tetragonal Ca$_4$GeTe$_5$ in I4, No. 79 was studied in HSE06 hybrid DFT, where its calculated band gap equals 2.5 eV. Within revTPSS, tetragonal Rb$_2$SiH$_5$F in I4mm, No. 107 is found to have a calculated band gap of 3.6 eV. Within DFT-LDA, SrCaAg4Ge2S8 in P222 (remark: doubtful: the gap is so narrow that the bands may be crossed or inverted) is found to have a calculated band gap of 0.1 eV. Within r2SCAN meta-GGA, orthorhombic Cu$_5$Pd(100) surface in Cmmm, No. 65 (3.7 Å thick film) is found to have a calculated band gap of 0.0 eV. Within r²SCAN+SOC, cubic SnAuCu in F$\bar{4}$3m, No. 216 is found to have a calculated band gap of 0.0 eV. Within HSE06 hybrid DFT, cubic PtRuP(110) surface in F$\bar{4}$3m, No. 216 (15.7 Å thick film) is found to have a calculated band gap of 0.0 eV. monoclinic WMg$_3$O$_6$(010) surface in P2$_1$/c, No. 14 (10.6 Å thick film) was studied in HSE06 hybrid DFT, where its calculated band gap equals 4.4 eV. D019 Rh$_3$Mo was studied in HSE06 hybrid DFT, where its calculated band gap equals 0.0 eV. Within HSE06 hybrid DFT, monoclinic Sn$_4$Au$_2$Pd(110) surface in C2/m, No. 12 (7.8 Å thick film) is found to have a calculated band gap of 0.0 eV. Measurements on bulk SnSe (orthorhombic GeS type, Pnma) find a band gap of 0.9 eV. tetragonal tin selenide(100) surface in I4/m, No. 87 (11.4 Å thick film) was studied in mBEEF, where its calculated band gap equals 1.6 eV. Within HSE06 hybrid DFT, orthorhombic Ga$_2$CaSr$_2$Ge$_2$(010) surface in Immm, No. 71 (6.9 Å thick film) is found to have a calculated band gap of 0.0 eV. Experiment gives bulk Tb2O3 (Ia-3) a band gap of 3.8 eV. Within DFT (PBEsol), hexagonal terbium(III) oxide(0001) surface (5.8 Å thick film) is found to have a calculated band gap of 0.0 eV. Within r2SCAN meta-GGA, La3LuAl4O12 in Im-3m is found to have a calculated band gap of 3.9 eV. A (10-11) film of Zn$_2$Sr (~14 Å thick, outermost Sr replaced by Ca) was studied in HSE06 hybrid DFT, where its calculated band gap equals 0.0 eV. Within HSE12s, orthorhombic SnAg$_2$MgTe$_2$Se$_2$ in Fmm2, No. 42 is found to have a calculated band gap of 0.7 eV. Within HSE06 hybrid DFT, orthorhombic GaZnSr(010) surface in Imm2, No. 44 (11.3 Å thick film) is found to have a calculated band gap of 0.0 eV. Within mBEEF, the (100) surface of SrPdAl3 in I4mm (8.7 Å film) is found to have a calculated band gap of 0.0 eV. Within LDA (VWN), Cu3Ge in P63/mmc is found to have a calculated band gap of 0.0 eV. A (010) film of Cu$_5$Pd$_6$Ta (film thickness ca. 12 Å, Miller indices {110} in the underlying tetragonal lattice, Ag substitution at the outermost Cu positions) was studied in HSE06 hybrid DFT, where its calculated band gap equals 0.0 eV. trigonal AgPt$_2$Mg$_6$(10$\bar{1}$0) surface in P$\bar{3}$m1, No. 164 (4.0 Å thick film) was studied in HSE06 hybrid DFT, where its calculated band gap equals 0.0 eV. Experimentally, Cd4NaP3 (R-3m) has a band gap of 1.0 eV (nanostructure, diffuse reflectance). rhombohedral Cd$_4$NaP$_3$(11$\bar{2}$0) surface in R$\bar{3}$m, No. 166 (4.3 Å thick film) was studied in DFT (PBEsol), where its calculated band gap equals 0.7 eV. Within HSE06 hybrid DFT, orthorhombic Pd$_5$RuGeSi$_2$(110) surface in Amm2, No. 38 (6.9 Å thick film) is found to have a calculated band gap of 0.0 eV. monoclinic Hf$_2$LiN$_3$ in C2/m, No. 12 was studied in DFT (PBEsol) (remark: doubtful: it relaxed to a cell whose proportions differ from the given one's by over 8%), where its calculated band gap equals 1.9 eV. Within HSE06 hybrid DFT, Sc2ZrNiCu2Al3 in Amm2 is found to have a calculated band gap of 0.0 eV. Within HSE06 hybrid DFT, orthorhombic Fe$_5$SbAs$_3$ in Imm2, No. 44 is found to have a calculated band gap of 0.0 eV. Within DFT (PBEsol), Mg5Rh4Pd in P4/mmm is found to have a calculated band gap of 0.0 eV. The (110) surface of LaYRhCu in F-43m (4.9 Å film) was studied in r2SCAN meta-GGA, where its calculated band gap equals 0.0 eV. tetragonal Ga$_4$ZnLiCo$_6$ in I4/mmm, No. 139 was studied in HISS, where its calculated band gap equals 0.0 eV. As measured, SrZnO2 (Pnma) has a band gap of 3.95 eV (nanostructure, optical absorption edge). The (010) surface of SrZnO2 in Pnma (6.6 Å film) was studied in DFT (PBEsol), where its calculated band gap equals 1.8 eV. Within HISS, a (101) film of Ag6Al (about 9 Å thick ({771} on the underlying cubic axes)) is found to have a calculated band gap of 0.0 eV. rhombohedral Cd$_3$ZnRhY in R3m, No. 160 was studied in r2SCAN meta-GGA (remark: doubtful: the gap is so narrow that the bands may be crossed or inverted), where its calculated band gap equals 0.1 eV. tetragonal NiFeCaSi$_2$(100) surface in I$\bar{4}$m2, No. 119 (5.8 Å thick film) was studied in WC, where its calculated band gap equals 0.0 eV.